olivine-type NaHoGeO4: calculated and measured properties

Volume
- calculated, r²SCAN: 13.65 Å³/atom
- lab: 13.85 Å³/atom (diffraction)